1700 °C-grown diamond (C) B-doped to 10^18.25 cm⁻³ | VASP (PBEsol with hybrid band edges) | log10 of the hole concentration in cm⁻³: 15.87 | log10 dopant solubility [cm^-3]: 19.76 | supersaturation in energy terms: -1.05 eV
Cs2Zn(CO3)2 in I-42d, No. 122 | r²SCAN | density: 4.10 g/cm3 | energy relative to competing phases: 37 meV/atom | cohesive energy of the solid: 4.90 eV/atom
Pd(111)-supported Pd3Au with an interlayer of Ag (20 °C) | VASP (RPBE) | εd − EF: -1.37 eV | min. ΔEex with the 2nd layer: 0.06 eV | adsorption energy of CO: -1.50 eV | θ_CO: 0.45 ML
DyPtGe2 in Immm | r²SCAN | cell volume per atom: 19 Å³ per atom; vs observed: volume 19.14 Å³/atom (diffraction)